| compound | symmetry | system | method | remark | result | experiment |
|---|---|---|---|---|---|---|
| θ-Al₂Cu | - | - | DFT-PBEsol | - | elastic stiffness coefficient c33 194.7 GPa; elastic stiffness coefficient c44 28.70 GPa; Poisson's ratio (Voigt–Reuss–Hill average) 0.324; vL (polycrystal) 6.090 km/s; transverse elastic wave velocity in the polycrystal 3.109 km/s; Debye temperature from elastic constants 425.5 K | Poisson's ratio 0.34 (4.2 K, ultrasonic pulse-echo), Debye temperature 402 K (single crystal, from elastic constants, pulse-echo-overlap elastic constants at 4.2 K) |
| LaMoN₂ | P4/mmm | - | r2SCAN+SOC | - | density of states N(E) averaged over approximately EF ± 0.2 eV 0.318 states/eV per atom; ⟨vF⟩ 6.878 10⁵ m/s | - |
| 3R-NbSe₂ | R3m | -1.5% uniaxial deformation along [11-20] | rVV10 | - | lowest zone-centre optic mode frequency (negative when imaginary) 123.3 cm^-1 | - |
| LaPdCuZn | R3m | (11-20) plane strained biaxially by -3.6% | DFT-r2SCAN | without LO-TO splitting | top zone-centre optical mode 221 cm^-1 | - |
| Ag₂BaGeCl₆ | R3 | - | DFT-PBEsol | - | me* 0.87 m0 | - |
| MoN₂ | P-6m2 | (0001) plane strained biaxially by -1% | OFR2 | - | E_strained − E_unstrained 4.154 meV per atom; average of the two in-plane principal stresses (tension taken as positive) -6.715 GPa | - |
| AlSiS3 | P-31m | on the lattice of InSiS3 | rVV10 | without LO-TO splitting | top zone-centre optical mode 581 cm^-1 | - |
| Na₂LiTaS₄ | P-42m | - | DFT (LDA) | - | lowest zone-centre optic mode frequency (negative when imaginary) 33.44 cm^-1 | - |